Computed values

As measured, SiO2 (P41212) has a volume of 14.36 Å³/atom (301 K, diffraction). Within PET-OMat-S (machine-learned potential), alpha-cristobalite SiO2 (P41212) is found to have a volume per atom of 15 Å³/atom. In the lab, unstrained WSi2 (CrSi2 type (C40), P6222) shows a density of 10.12 g/cm³ (X-ray density). In the lab, unstrained WSi2 (CrSi2 type, hexagonal, P6222) shows a = 4.614, c = 6.414 Å (300 K). Within DFT (r2SCAN), hexagonal WSi2 (P6222) (-0.5% uniaxial strain along [1-100]) is found to have a unit-cell edge length a of 4.563 Å, a lattice constant c of 6.619 Å, a theoretical density of 9.991 g cm⁻³, an average nearest-neighbor distance ⟨dNN⟩ of 2.564 Å, a minimum first-shell distance around Si of 2.556 Å and a distance from Si to its farthest first-shell neighbor of 2.667 Å. Sn2Ge7Si3 (P3m1, No. 156) (under +3% shear between [1-100] and [11-20]) was studied in PET-OMat-S (machine-learned potential), where its strain energy Es equals 2.426 meV atom⁻¹ and its shearing stress (τ) equals 1.072 GPa. Within PET-OMAD-S (machine-learned potential), YZrAs2 (R-3m, No. 166) is found to have a volume per atom of 21 Å³/atom.